Simulation summary

rVV10 gives PtSeTe (C2/m) (+2.25% shear strain between [010] and [001]) a calculated band-gap energy of 0.00 eV.
PBEsol+D3(BJ)-ATM gives NaAlAsH (P63mc) a lowest Γ-point phonon frequency excluding acoustic modes (imaginary reported as negative) of 65.94 1/cm, an average high-frequency dielectric constant of 6.782, a long-wavelength refractive index n∞ averaged over polarisation directions of 2.604 and a linear birefringence (e-ray index minus o-ray index) of -0.477.
HSE predicts that Zn2SbTe (P-6m2) has a calculated band-gap energy of 0.00 eV.
SCAN gives Pb6CdSe7 (lead cadmium selenide) (I4/mmm) (under biaxial strain of +0.5% in the (110) plane) a calculated smallest valence-to-conduction band gap at the same k-point of 0.780 eV.
GGA-PBEsol gives Mg2PdNi (P4/mmm) an enthalpy of formation of -0.39 eV per atom.
LDA gives CaPtPb2O6 (calcium platinum lead oxide) (Cmmm) (uniaxially strained by +3% along [100]) an elastic strain energy of 6.215 meV/atom and a uniaxial tensile stress (negative in compression) of 4.739 GPa.
DD-RSH-CAM gives CsSbS2 (R-3m) a calculated band-gap energy of 1.38 eV.
GGA-PBEsol predicts that the Al-Ru compound Al3Ru2 (P-3m1) has an electronic density of states near the Fermi level (within about 0.2 eV) of 0.367 states/eV per atom.
HSE predicts that beta-cristobalite SiO2 (I-42d) (+1% uniaxial strain along [110]) has a calculated smallest valence-to-conduction band gap at the same k-point of 7.642 eV. When unstrained SiO2 (P42/mnm) is measured, the optical gap is 8.75 eV (single crystal, 290 K, optical absorption threshold).
SCAN+rVV10 gives Tl2VF6 (thallium vanadium fluoride) (Fm-3m) (uniaxially strained by +1.6% along [111]) a calculated band-gap energy of 0.00 eV.
PBEsol+DMFT predicts that the Ti-Hf-Zr compound TiHfZr2 (P4/mmm) (with the lattice vectors of ScHfZr2) has a calculated band-gap energy of 0.00 eV.
GGA-PBEsol gives Ta6PdSb (Pm-3) a mean atomic volume of 17.5 Å^3/atom.
HSE gives AgCuZnSiSe4 (I-4) a calculated band-gap energy of 1.44 eV.
MACE-MPA-0+D3(BJ) (machine-learned potential) gives ZrSn2S5Se (P3m1) a C44 of 12.47 GPa and a Poisson's ratio (Hill) of 0.200.
PET-OMAD-S (machine-learned potential) predicts that MgCd2BeSSe3 (Pm) has a mean atomic volume of 23.7 Å^3/atom.
r²SCAN predicts that TlLaF4 (P4/mmm) has a density of 6.335 g cm⁻³, a mean distance to the closest neighbouring atom of 2.503 Å, a unit-cell parameter a of 4.089 Å, a unit-cell edge length c of 6.575 Å and a mean Tl-site bond distance (CN = 8) of 2.832 Å.
SG4 predicts that Cd3Hg2S4Se (R3m) (remark: doubtful: the gap is so narrow that the bands may be crossed or inverted) has a calculated smallest valence-to-conduction band gap at the same k-point of 0.120 eV.
PET-OMat-S (machine-learned potential) predicts that AgZn2AlTe4 (I-42m) (remark: without LO-TO splitting) has a highest Γ-point phonon frequency of 300 1/cm.
PET-OMat-S (machine-learned potential) predicts that LaAgNiZn (R3m) has a Hill-averaged shear modulus GH of 22.74 GPa, a VRH Young's modulus of 61.51 GPa, a C11 of 107.7 GPa, a C12 of 61.75 GPa, a C13 of 49.49 GPa and a C33 of 92.54 GPa.
HSE predicts that Pt2IrGe (platinum iridium germanide) (Fmmm) has an electronic density of states near the Fermi level (within about 0.2 eV) of 0.447 states/eV per atom.
r²SCAN predicts that CdIn4Sb4S (R3m) has an enthalpy of formation of -0.32 eV per atom.
r²SCAN+rVV10 predicts that Mg2ScTaO6 (magnesium scandium tantalum oxide) (R3) (under biaxial strain of +0.75% in the (0001) plane) has a calculated smallest valence-to-conduction band gap at the same k-point of 5.047 eV.
DD-PBE0 predicts that InAl3P2As2 (R3m) (4 GPa) has a calculated smallest valence-to-conduction band gap at the same k-point of 2.620 eV.
MS-B86bl gives the Ba-Ag-Ga compound BaAg2Ga (R-3m) a mean atomic volume of 26.9 Å^3/atom.
r²SCAN gives BaInAlTe4 (barium indium aluminum telluride) (P4/nbm) an ε(0) of 10.1.
r²SCAN predicts that the Cr-Co-Pt compound CrCoPt2 (P4/mmm) (remark: doubtful) has an electronic density of states near the Fermi level (within about 0.2 eV) of 0.726 states/eV per atom, a mean carrier speed at the Fermi energy of 4.196 10⁵ m/s and an electron spin polarization in an energy window around EF of 22.95 %.
GGA-PBEsol gives TiAsH (F-43m) a lowest Γ-point phonon frequency excluding acoustic modes (imaginary reported as negative) of -457.1 1/cm.
PET-OMat-S (machine-learned potential) gives InPSnS (R3m) an enthalpy of formation of -0.16 eV per atom.
LDA predicts that MgHgTe2 (magnesium mercury telluride) (I-42d) (remark: doubtful: it includes the strain energy of another functional's geometry) has an enthalpy of formation of -0.45 eV per atom.
optPBE-vdW gives MgCaGe2P4 (I-4) a hole effective mass mh* harmonically averaged over directions of 0.342 m₀.
PET-OMat-S (machine-learned potential) predicts that Lu4SnC2Bi (P-6m2) has an enthalpy of formation of -0.64 eV per atom.
HSE gives In4AlP4As (Imm2) a calculated smallest valence-to-conduction band gap at the same k-point of 1.542 eV.